Computed values

## monoclinic Nb₄Co₇Cu (space group P2/m), +0.5% [001] uniaxial strain
DFT (PBE) results
longest Nb–neighbour distance in the first coordination sphere: 2.991 Å
avg. transverse strain εT: -0.162 %

## monoclinic Li₆NbAsO₈ (space group P2), +2% [010] uniaxial strain
vdW-DF-C09 results
hole eff. mass (directional harmonic avg.): 1.881 m₀
E_strain: 1.612 meV/atom
uniaxial stress (tension positive): 2.798 GPa

## orthorhombic V₄Ir₇Si₂ (space group Pbam)
DFT (PBE) results
E_form: -0.53 eV per atom

## cubic CuAl₃ (space group Pm3̄m)
r2SCAN meta-GGA results
average volume per atom: 14.7 Å³ per atom

## orthorhombic SnCd₂F₆ (space group Cmmm)
r²SCAN0 results
remark: doubtful: it includes the strain energy of another functional's geometry
energy relative to the ordered I4/mmm structure: -0.404 meV/atom

## monoclinic InAl₃O₆ (space group Pm)
rSCAN results
theoretical minimum direct band gap: 2.659 eV

## L12 MnNi₃
r²SCAN+rVV10 results
net magnetization: 1.38 Bohr magnetons per atom
measured: saturation moment per atom = 1.1 μB (Cu3Au type, 0 K, ordered)

## tetragonal ZrTiO₄ (space group P4̄m2), at 5 GPa
TPSS results
theoretical minimum direct band gap: 2.477 eV
measured: ZrTiO4 (alloy, Pbcn) at ambient pressure: band gap = 3.65 eV (diffuse reflectance at room temperature)

## α-Zn₃P₂ (space group P4₂/nmc), +1.6% [100] uniaxial strain
DFT (PBE) results
length of lattice vector c: 11.33 Å
density: 4.528 g cm⁻³
mean nearest-neighbour distance: 2.370 Å
smallest first-neighbour distance of zinc: 2.334 Å
longest Zn–neighbour distance in the first coordination sphere: 2.626 Å
avg. transverse strain εT: -0.406 %
measured: unstrained Zn3P2 (P42/nmc): density = 4.54 g/cm³ (300 K, X-ray); unstrained Zn3P2 (tetragonal, P42/nmc): a = 8.113, c = 11.473 Å

## orthorhombic GeSiO₄ (space group Cmmm), -1.2% [001] uniaxial strain
rigid-ion Morse (force field) results
lowest Γ-point phonon frequency excluding acoustic modes (imaginary reported as negative): 220.6 cm-1

## rhombohedral Be₃CdS₂Se₂ (space group R3m), in the Be₃ZnS₂Se₂ lattice
DFT (PBEsol) results
effective mass of electrons: 0.37 m₀

## rock-salt VC, biaxially strained by +1.6% in the (001) plane, cell otherwise fixed
GFN1-xTB (tight binding) results
E_strain: 8.179 meV/atom
average in-plane stress (tensile positive): 7.757 GPa

## rhombohedral BeCu₄O₆ (space group R3̄m)
DFT (PBE) results
average volume per atom: 11.7 Å³ per atom

## orthorhombic CdHg₃S₃Se (space group Amm2)
PET-MAD-S 1.6 (machine-learned potential) results
bulk modulus B0: 52 GPa

## monoclinic Ti₇CoSi₈ (space group Pm)
MACE-MPA-0 (machine-learned potential) results
E_form: -0.67 eV per atom

## orthorhombic Ba₃CdSn₄O₁₂ (space group Pmm2)
MACE-MPA-0 (machine-learned potential) results
lowest Γ-point phonon frequency excluding acoustic modes (imaginary reported as negative): -100.7 cm-1

## cubic ScPb₂PS₆ (space group Fm3̄m), at 8 GPa
optB86b-vdW results
average volume per atom: 19.1 Å³ per atom

## rhombohedral Co₃Sn₂S₂ (space group R3̄m), under biaxial strain of -1% in the (112̄0) plane
PET-OMat-S (machine-learned potential) results
average volume per atom: 15.6 Å³ per atom
measured: unstrained Co3Sn2S2 (R-3m): volume = 15.54 Å³/atom (diffraction)

## SnZnSSe (space group P4/mmm)
PBE+D3(BJ) results
theoretical VBM–CBM gap: 0.00 eV

## hexagonal Ni₄GeSi (space group P6̄)
DFT (PBEsol) results
E_form: -0.49 eV per atom

## rhombohedral Pr₂TiAlO₆ (space group R3̄), +1% [0001] uniaxial strain
DFT (PBE) results
largest atomic spin magnetic moment: 2.137 μ_B

## trigonal HfSSe (space group P3m1), applied [0001]–[11̄00] shear of +4.5%
rev-vdW-DF2 results
theoretical VBM–CBM gap: 0.61 eV

## monoclinic Be₃ZnO₃Se (space group Pm)
HSE06@PBE results
theoretical VBM–CBM gap: 1.30 eV

## NiO, sheet, uniaxial strain of -2.4% in the sheet plane, transverse to the shortest primitive vector
RPBE results
electronic density of states near the Fermi level (within about 0.2 eV): 0.632 states/eV per atom
spin polarization ratio near the Fermi energy: -49.09 %
largest atomic spin magnetic moment: 1.012 μ_B
E_strain: 6.552 meV/atom
2D uniaxial stress σ (positive in tension): -2.497 N/m

## Ba2ZrSnO6 (space group Fm-3m), +1.5% uniaxial strain along [111]
DFT (PBE) results
E_strain: 2.153 meV/atom
uniaxial stress (tension positive): 3.177 GPa

## orthorhombic Ag₂S (space group Cmcm), initial space group Cmc21
r2SCAN meta-GGA results
relative energy vs. the Cmcm polymorph: 0.32 meV/atom

## cubic BaTiO₃ (space group Pm3̄m), in the BaPbO₃ lattice
DFT (PBEsol) results
Voigt–Reuss–Hill shear modulus: 52.25 GPa
VRH-averaged elastic modulus E: 117.4 GPa
elastic tensor component C11: 86.97 GPa
elastic tensor component C12: 34.53 GPa
elastic tensor component C44: 82.66 GPa
measured: unstrained BaTiO3 (P4mm): Young's modulus = 110 GPa (298 K, poled ceramic); unstrained BaTiO3 (tetragonal, P4mm): shear modulus = 67 GPa (293 K, polycrystal average from single-crystal data)

## BaSrTi2O6 (space group Pmm2), +0.8% uniaxial strain along [001]
PET-MAD-S 1.6 (machine-learned potential) results
E_strain: 0.443 meV/atom
uniaxial stress (tension positive): 1.435 GPa

## cubic K₂NaAsCl₆ (space group Fm3̄m), at 2 GPa
r²SCAN+D3(BJ) results
average volume per atom: 25.0 Å³ per atom

## CsPbI2Br (space group Pmmm), started as Pmmm
DFT (PBEsol) results
lattice constant a: 4.543 Å
b-axis length: 5.825 Å
length of lattice vector c: 8.298 Å
density: 5.096 g cm⁻³
mean nearest-neighbour distance: 3.280 Å
closest interatomic contact involving lead: 2.913 Å

## tetragonal W₃MoO₁₂ (space group P4/mmm), -3% [001] uniaxial strain
DFT (PBEsol) results
avg. transverse strain εT: 0.221 %

## cubic Cs₃AlF₆, -1% [111] uniaxial strain
DFT (PBEsol) results
E_strain: 0.125 meV/atom
uniaxial stress (tension positive): -0.146 GPa